Simulation summary

Formula; Space group; System; Theory; Heat of formation [eV/atom]; experiment
triclinic Li5Ni3Sn2O10; P1; -; DFT-HSE06; -1.74; -
tetragonal CaAl2Ge2; I4/mmm; -; DFT-r2SCAN; -0.33; -
monoclinic ordered AuIn0.5Al0.5; P2_1/m; -; DFT-r2SCAN; -0.31; -
monoclinic Na2In2GeSe6; Cc; -; r2SCAN+rVV10; -0.82; -
rhombohedral CsAsF6; R-3; -; r2SCAN+rVV10; -2.71; -
elpasolite Cs2NaLaBr6; Fm-3m; -; r2SCAN+rVV10; -2.11; -
triclinic Y2Se5O13; P-1; -; r2SCAN+rVV10; -1.69; -
Pm4HgSe3; I4/mmm; -; DFT-r2SCAN; -1.75; -
monoclinic Co6Al19; C2/m; -; MS2; -0.31; -
monoclinic Cd2Ti3O8; C2/m; -; DFT-r2SCAN; -2.71; -
cubic Al8BiAs7; F-43m; -; DFT-r2SCAN; -0.51; -
tetragonal Sc4TiN4; I4/m; -; r2SCAN+rVV10; -1.95; -
orthorhombic Cs2SnP2; Ibam; -; r2SCAN+rVV10; -0.53; -
cubic Sc4Hf12ON15; Im-3m; spin-paired calculation; DFT-r2SCAN; -2.04; -
orthorhombic Ca23Zr4VO32; Cmmm; -; r2SCAN0; -3.33; -
triclinic Ag16Cu8ReP7Se32; P1; -; DFT-r2SCAN; -0.16; -
BeZnSi2As4; I-4; -; r2SCAN+rVV10; -0.27; -
Ti2CrPd; Fm-3m; -; DFT-r2SCAN; -0.18; -
tetragonal HgAl2Te4; I-4; -; r2SCAN+rVV10; -0.45; -
cubic MgGe64; P-43m; spin-paired calculation; DFT-r2SCAN; 0.04; -
MgCuAl2; Cmcm; -; DFT-r2SCAN; -0.19; formation enthalpy -63.22 kJ/mol
orthorhombic LiPd5Bi2; Pmma; -; DFT-r2SCAN; -0.33; -
orthorhombic ScVSi; Immm; -; r2SCAN+rVV10; -0.66; -
triclinic Ag16Hg8NiSi7O32; P1; -; DFT-r2SCAN; -1.12; -